Formula	Symmetry	System	Method	Remark	Result	expt.
Fe<sub>5</sub>Ni<sub>2</sub>Pt	I4/mmm	-	PET-OMat-S (machine-learned potential)	-	bulk modulus 154 GPa	-
Er3Co2Zn	P4/mmm	-	PET-OMat-S (machine-learned potential)	without LO-TO splitting	top optical phonon 154 cm⁻¹	-
CNb<sub>2</sub>Pb	P6<sub>3</sub>/mmc	-	OFR2	-	computed band gap 0.00 eV	-
Co<sub>3</sub>Fe<sub>2</sub>Mn<sub>5</sub>	P4/mmm	biaxial ε<sub>∥</sub> = -1%, (100) plane	MEAM (force field)	-	volume 11.6 Å³ per atom	-
Ge<sub>4</sub>N<sub>8</sub>PbSi	I-4	uniaxial strain ε = +1.6% along [001]	HSE06	-	computed band gap 2.62 eV	-
CuLaPdZn	R3m	-	PET-OMat-S (machine-learned potential)	without LO-TO splitting	top optical phonon 192 cm⁻¹	-
rutile hafnia	P4<sub>2</sub>/mnm	-	GW (G₀W₀@PBEsol)	-	computed smallest direct gap 5.654 eV	HfO2 (phase not stated): smallest direct gap = 5.9 eV
ordered GaP<sub>0.6</sub>As<sub>0.4</sub>	C2	biaxial ε<sub>∥</sub> = -3%, (010) plane	LDA	doubtful	mean electron mass 0.29 electron masses	-
Cu<sub>2</sub>HgSiTe<sub>4</sub>	Pmn2<sub>1</sub>	-	SevenNet-l3i5 (machine-learned potential)	without LO-TO splitting	top optical phonon 323 cm⁻¹	-
C2H6Br5SeTa	Cmc21	-	MS1	-	hole mass (harmonic mean over directions) 2.239 m_e	-
barium ruthenate	P2<sub>1</sub>/m	-	LDA	-	volume 13.2 Å³ per atom	BaRuO3 (R-3m): volume = 13.78 Å³/atom (diffraction)
Pb<sub>4</sub>S<sub>4</sub>SnTe	I4mm	-	r²SCAN	-	energy of formation -0.55 eV per atom	-
Li<sub>4</sub>Sc<sub>3</sub>Si<sub>4</sub>	Immm	fixed Sc<sub>3</sub>Cu<sub>4</sub>Si<sub>4</sub> cell	r²SCAN	-	computed band gap 0.00 eV	-
CrIr<sub>5</sub>Sc<sub>6</sub>	Immm	at a pressure of 6 GPa	MVS	-	density of states within about 0.4 eV of the Fermi level 0.224 states/eV per atom; spin polarisation near the Fermi level 19.69 %; largest spin moment on one atom 3.608 μB	-
ordered Hf<sub>0.5</sub>Zr<sub>0.5</sub>Se<sub>3</sub>	Pm	-	r²SCAN+D3(BJ)	-	volume 23.7 Å³ per atom	-
CaSeTeZn	R3m	-	AM05	-	mean electron mass 0.13 electron masses	-